Simulation summary

trigonal Rb3Sb2Br9 (P-3m1), on the r2SCAN+rVV10 structure
functional: LC-ωPBE
calculated least direct gap: 6.35 eV
experimental value: optical gap 2.48 eV (at an unstated temperature)

CoP2 (P21/c)
functional: B3LYP
calculated least direct gap: 1.05 eV
experimental value: band gap 0.34 eV (powder, temperature dependence of resistivity)

half-Heusler YPtSb
functional: HSE06+D3
calculated least direct gap: 1.30 eV
experimental value: band gap 0.16 eV (high-temperature resistivity)

monoclinic K3CdB5O10 (P21/c), on the r2SCAN structure
functional: G0W0@PBE
calculated least direct gap: 6.87 eV

monoclinic CsInTe2 (C2/c)
functional: HSEsol
calculated least direct gap: 2.31 eV

diaspore (AlO(OH)) (Pnma)
functional: r2SCANh
calculated least direct gap: 7.56 eV

monoclinic SbTeI (C2/m)
functional: HSEsol
calculated least direct gap: 1.64 eV

tetragonal Cu2ZnSnS4 (I-4), on the r2SCAN structure
functional: CAM-B3LYP
calculated least direct gap: 3.96 eV